Benchmark for double perovskite Mn2FeReO6

Net moment. Calculations give 0 μB/atom with PBE+U, 0 μB/atom with r²SCAN+U and 0.3 μB/atom with r²SCAN. In the lab it is 0.5 μB (saturation moment per atom, magnetisation).